First-principles data

crystal	symmetry	system	theory	remark	result	experiment
monoclinic Al2GaInO6	Cm	-1% uniaxial deformation along [100]	DFT (PBEsol)	-	calculated lowest direct band-gap energy E_dir 2.825 eV	-
CdCl4Zn	-	sheet	LDA+U	-	calculated lowest direct band-gap energy E_dir 3.949 eV	-
trigonal MoO9W2	P-3m1	+0.8% uniaxial deformation along [0001]	HSE06@PBE	-	calculated lowest direct band-gap energy E_dir 2.147 eV	-
rhombohedral InO3Sc	R-3c	-	r²SCAN+D3(BJ)	-	calculated lowest direct band-gap energy E_dir 2.573 eV	-
GeSi5	P3m1	+1% biaxial strain in the (0001) plane	WC	-	calculated lowest direct band-gap energy E_dir 0.499 eV	-
Mg2SnSiN4	I-4	+4.5% biaxial strain in the (001) plane, other dimensions held	HSE06@PBE	-	calculated lowest direct band-gap energy E_dir 3.094 eV	-
monoclinic MnO3P	C2/m	-	r²SCAN0	-	calculated lowest direct band-gap energy E_dir 6.353 eV; largest on-site spin moment 4.608 μB	-
HfSiC2	P63mc	+1.6% biaxial strain in the (0001) plane	DFT (PBEsol)	-	calculated lowest direct band-gap energy E_dir 1.283 eV	-
trigonal ClCuLuN	P3m1	-	GW (G0W0@PBE)	doubtful	calculated lowest direct band-gap energy E_dir 2.930 eV	-
W2MoS4Se2	-	sheet	HSE03	-	calculated lowest direct band-gap energy E_dir 2.186 eV	-
wurtzite ZnTe	P63mc	-	LAK	-	calculated lowest direct band-gap energy E_dir 2.205 eV	ZnTe (P63mc): band gap = 2.3 eV (nanostructure, micro-photoluminescence of single nanowires at room temperature)
CaZnO2	P3m1	-	WC	-	calculated lowest direct band-gap energy E_dir 1.524 eV	-